Q: What does r²SCAN give for CaLaAlTiO6 in Pc?
A: The mean atomic volume is 11 Å^3/atom.

Task: estimate the r²SCAN result for Zr6Co5Bi6 in P-4m2.
Answer: mean atomic volume 21 Å^3/atom

Task: estimate the HSE result for ScGaO3 in C2/m.
Answer: mean atomic volume 12 Å^3/atom

Q: What does r²SCAN+rVV10 give for Mg3V2O8 in Cmce?
A: The mean atomic volume is 11 Å^3/atom.

Q: What does r²SCAN+D4 give for Lu2C in R-3m?
A: The mean atomic volume is 20 Å^3/atom.

Q: What does r²SCAN give for Gd16Cu15BO48 in C2/m?
A: The mean atomic volume is 11 Å^3/atom.

Task: estimate the HSE result for RaGe2O5 in Cmce.
Answer: mean atomic volume 13 Å^3/atom

Q: What does r²SCAN give for Zr5AgHg2 in I4/mmm?
A: The mean atomic volume is 21 Å^3/atom.

Q: What does r²SCAN give for Ga3O4F in Pnnm?
A: The mean atomic volume is 13 Å^3/atom.

Q: What does HSE give for CuMgAlS3 in C222_1?
A: The mean atomic volume is 20 Å^3/atom.

Task: estimate the r²SCAN+rVV10 result for K2Pt3Sb3 in P63/mcm.
Answer: mean atomic volume 32 Å^3/atom

Task: estimate the HSE result for ZrSnN2 in P2/m.
Answer: mean atomic volume 19 Å^3/atom

Q: What does r²SCAN+U give for Cu2TiO3 in C2/m?
A: The mean atomic volume is 12 Å^3/atom.

Task: estimate the r²SCAN+U result for NiMnO3 in R3c.
Answer: mean atomic volume 9 Å^3/atom

Task: estimate the r²SCAN result for Au2Ta12N11 in R-3m.
Answer: mean atomic volume 12 Å^3/atom

Q: What does r²SCAN give for Rh2GeSb in Pmc2_1?
A: The mean atomic volume is 17 Å^3/atom.

Q: What does r²SCAN+rVV10 give for K3Mo4Tc2Sb3Se3 in Amm2?
A: The mean atomic volume is 29 Å^3/atom.

Q: What does r²SCAN give for Al2V4O13 in P-1?
A: The mean atomic volume is 12 Å^3/atom.

Q: What does r²SCAN give for Cs2Zn2BeTe4 in Ibam?
A: The mean atomic volume is 34 Å^3/atom.

Task: estimate the HSE result for Ga2SnO4 in Ama2.
Answer: mean atomic volume 15 Å^3/atom

Task: estimate the r²SCAN result for CaPd2B in P6_222.
Answer: mean atomic volume 16 Å^3/atom

Task: estimate the r²SCAN result for Ni3CoTe8 in P2/m.
Answer: mean atomic volume 23 Å^3/atom

Measurements on InTe (Fm-3m) find a volume of 29.22 Å³/atom (diffraction).
Q: What does r²SCAN+rVV10 give for InTe in C2/m?
A: The mean atomic volume is 35 Å^3/atom.

Q: What does r²SCAN give for KTaN2 in R3?
A: The mean atomic volume is 21 Å^3/atom.